DFT results

formula  symmetry  case  functional  remark  calculated energy band gap [eV]  measured
ZnGaAlS2O2  C2  -  r2SCAN meta-GGA  -  1.9  -
ZrCuIn  F-43m  -  r2SCAN meta-GGA  doubtful: the gap is so narrow that the bands may be crossed or inverted  0.0  -
silver aluminum telluride  I4̄2d  -1.6% biaxial strain in the (110) plane  HISS+SOC  -  2.3  unstrained AgAlTe2 (I-42d): band gap = 2.35 eV
RbAgH₂I₄  I222  -  HSE06 hybrid DFT  -  4.0  -
BeZnS2  P3m1  -3% uniaxial strain along [1-100]  WC  -  2.6  -
YScIn₂N₄  R3̄m  at 5 GPa  GW (G0W0@r²SCAN)  -  2.9  -
NaLiCu2Br4  I222  -  HSEsol  doubtful: it relaxed to a cell whose proportions differ from the given one's by over 8%  3.3  -
SiGe  P3̄m1  +0.75% biaxial strain in the (0001) plane  M05  -  1.6  Si0.5Ge0.5 (alloy, amorphous): optical gap = 1.45 eV (film, hydrogenated a-Si,Ge:H, about 50 at.% Ge, glow discharge, Tauc plot)